Computed values

According to PBEsol, Zn2ZrTiN4 (No. 10) (remark: doubtful) has an orientationally averaged electronic relative permittivity εr,∞ of 12.05 and a directionally averaged long-wavelength refractive index of 3.471.
According to SOGGA11, Fe2RuCo3Ga6 (No. 12) has an average volume per atom of 13 Å3/atom.
At the LDA level, wurtzite indium arsenide (No. 186) (+2% uniaxial strain along [11-20], other dimensions held) (remark: without LO-TO splitting) shows a highest optical phonon frequency at Γ of 214 1/cm. When InAs (P63mc) is measured, the highest zone-centre phonon is 217.2 cm⁻¹ (nanostructure, 78 K, Raman scattering).
At the SevenNet-0 (machine-learned potential) level, Lu3Cu2AgO6 (No. 12) shows a formation enthalpy of -2.4 eV atom⁻¹.